Simulation summary

We ran mBEEF on monoclinic LiLa2NbO6 in P21/c (+2.4% (001) biaxial strain) and found that its theoretical band gap is 3.89 eV.
When trigonal BaIrPtSe6 in P312 is calculated with LAK, the electronic DOS in a window of about ±0.2 eV centered on the Fermi energy is 0.777 states/eV per atom.
We ran DFT (LDA) on tetragonal CrCo4Ga3 in P4/mmm (12 GPa) and found that its atomic volume is 10.5 Å³/atom.
When tetragonal Ba5SrLa2Zn8 in I4/mmm is calculated with DFT-PBEsol, the atomic volume is 29.4 Å³/atom.
We ran PET-OMat-S (machine-learned potential) on hexagonal LuNi5 in P6/mmm (uniaxial strain ∥ [0001]: +2%) and found that its atomic volume is 13.3 Å³/atom. In the lab, unstrained LuNi5 (P6/mmm) shows a volume of 13.39 Å³/atom (diffraction).
When orthorhombic YHfNO2 in I212121 is calculated with TASK, the conduction-band effective mass is 0.60 m_0.
When rhombohedral CsNaTlBi in R3m is calculated with MGGAC, the reciprocal of the direction-averaged inverse hole effective mass is 0.448 m_0.
When AlGa3Se4Te2 in Cm is calculated with DFT-HSE06, the theoretical lowest direct band-gap energy E_dir is 1.821 eV.